| Compound | Functional | Elastic modulus C$_{44}$ [GPa] | ν$_{H}$ | Longitudinal wave speed c$_{L}$ in a polycrystal [km s⁻¹] | Polycrystalline shear wave velocity [km s⁻¹] | Debye temperature from elastic constants [K] | measured |
|---|---|---|---|---|---|---|---|
| B2 RuAl | rev-vdW-DF2 | 123.9 | 0.278 | 6.654 | 3.690 | 513.5 | Poisson's ratio = 0.28 (polycrystal, experimental column of Table 8) |